First-principles data

Q: What does MACE-MPA-0 (machine-learned potential) give for Sr2SnRuO6 (I4/m, no. 87)?
A: The mean atomic volume is 13 Å³/atom.

Q: What does GGA-PBE give for pyrochlore indium germanate?
A: The mean atomic volume is 11 Å³/atom.
In the lab, In2Ge2O7 (C2/m) shows a volume of 12.73 Å³/atom (300 K, diffraction).

Q: What does PET-OMat-S (machine-learned potential) give for Ba2TiSnO6 (Fm-3m) (+1.6% biaxial strain in the (001) plane)?
A: The mean atomic volume is 14 Å³/atom.

Q: What does GGA-PBE give for Ti3PdSi4 (Pmmm) (at 16 GPa)?
A: The mean atomic volume is 13 Å³/atom.